First-principles data

We ran r2SCAN+D3(BJ) on triclinic Al4Cl4S3Se (P1) and found that its hole conductivity effective mass (directional harmonic mean) is 1.494 m0, its maximum zone-centre vibrational frequency of the computational cell is 575.1 cm-1 and its ΔH_mix relative to AlSCl (C2/m) and AlSeCl (C2/m) is 2.021 meV per atom.
When Ag2ZnSiS4 (I-4) (+1.6% uniaxial strain along [110]) is calculated with PET-OMat-S (machine-learned potential) (remark: without LO-TO splitting), the top zone-centre optical mode is 471 cm-1.
We ran PBEsol on cubic lithium tantalum fluoride (LiTaF6) (Fm-3m) and found that its ΔH_f is -3.3 eV/atom.
When tetragonal scandium zirconium nitride (ScZrN2) (P4/mmm) (-1% uniaxial strain along [110]) is calculated with r2SCAN, the lowest optical-branch frequency at the BZ center (negative for an imaginary mode) is 242.3 cm-1.
We ran r2SCAN on cubic magnesium nickel sulfide (MgNi3S4) (P-43m) (on the lattice of MnNi3S4) and found that its mean nearest-neighbour distance is 2.261 angstrom and its avg. NN distance at the Mg site (4 neighbors) is 2.326 angstrom.
We ran WC on CuCNSe (R3m) and found that its hole conductivity effective mass (directional harmonic mean) is 0.530 m0.
We ran revTPSS on tetragonal lanthanum iridium arsenide (LaIrAs) (I41md) (+2% biaxial strain in the (100) plane) and found that its electronic density of states near the Fermi level (within about 0.2 eV) is 0.575 states/eV per atom.
When orthorhombic W-Mo-Ru-Ir compound WMoRu3Ir3 (Amm2) is calculated with PBEsol, the compression modulus is 361 GPa.
We ran r2SCAN+SOC on rhombohedral iron oxide (Fe2O3) (R-3c) (remark: doubtful: the result may owe much to the strain of another method's geometry) and found that its electronic density of states near the Fermi level (within about 0.2 eV) is 0.636 states/eV per atom and its maximum atom-resolved spin moment is 3.583 Bohr magnetons. As measured, Fe2O3 (R-3c) has an ordered moment of 5 μB (α, corundum, for Fe, approximate, neutron diffraction).
We ran r2SCAN on B3 OZn (-1.6% uniaxial strain along [110]) and found that its V/N is 12 Å3/atom. When unstrained OZn (P63mc) is measured, the volume is 11.80 Å³/atom (diffraction).
When trigonal SSeZn2 (P3m1) (+1.5% uniaxial strain along [0001]) is calculated with AM05, the E_strained − E_unstrained is 1.442 meV per atom and the uniaxial stress (tension positive) is 1.442 GPa.
When chalcopyrite AgGaS2 (I-42d) (+0.75% uniaxial strain along [001]) is calculated with r2SCAN, the V/N is 22 Å3/atom. In the lab, unstrained AgGaS2 (I-42d) shows a volume of 21.30 Å³/atom (diffraction).
When orthorhombic aluminum tantalum niobium selenide (Al2TaNbSe8) (Immm) is calculated with SevenNet-l3i5 (machine-learned potential), the ΔH_f is -0.6 eV/atom.
When orthorhombic aluminum niobium oxide (AlNbO4) (Cmmm) is calculated with G0W0+BSE, the ground-state direct-exciton binding energy is 0.565 eV and the index of refraction at 589 nm (excitons included) is 2.239.
When tetragonal B4Ga3P7 (I-4m2) (at 1.5 GPa) is calculated with DD-r2SCANH, the computed electronic band gap is 1.1 eV.
When CoRuPd4Al6 (I4/mmm) is calculated with r2SCAN, the V/N is 14 Å3/atom.
When cubic Ag-Ni-Sn compound AgNi4Sn (F-43m) is calculated with r2SCAN, the lowest optical-branch frequency at the BZ center (negative for an imaginary mode) is 83.78 cm-1.
When cubic Zr-Mo-Au compound Zr2MoAu (Fm-3m) is calculated with HSE06, the lowest optical-branch frequency at the BZ center (negative for an imaginary mode) is 127.0 cm-1.
When monoclinic iron boride (Fe2B) (C2/m) is calculated with WC, the electronic density of states near the Fermi level (within about 0.2 eV) is 0.657 states/eV per atom, the spin polarisation near the Fermi level is -34.99 % and the maximum atom-resolved spin moment is 2.034 Bohr magnetons. In experiments on Fe2B (tetragonal CuAl2-type, I4/mcm), the ordered moment is 1.9 μB (for Fe).
When trigonal S (P3221) (+1.2% shear strain between [1-100] and [11-20]) is calculated with HSE06+D3, the lowest optical-branch frequency at the BZ center (negative for an imaginary mode) is 18.34 cm-1.
We ran MS2 on trigonal lanthanum yttrium gallium germanide (LaYGa2Ge2) (P-3m1) (remark: doubtful: it includes the strain energy of another functional's geometry) and found that its ΔH_f is -0.7 eV/atom.
We ran PBEsol on tetragonal Hf-Cu-Ga compound HfCu6Ga (P4/mmm) and found that its electronic density of states near the Fermi level (within about 0.2 eV) is 0.520 states/eV per atom.
When 2H-Se2W (+1.8% shear strain between [11-20] and [0001]) is calculated with MACE-MPA-0+D3(BJ) (machine-learned potential), the E_strained − E_unstrained is 0.369 meV per atom and the shearing stress is 0.317 GPa.
When trigonal Ag-Cu-Al compound Ag2CuAl9 (P-3m1) is calculated with LDA, the V/N is 16 Å3/atom.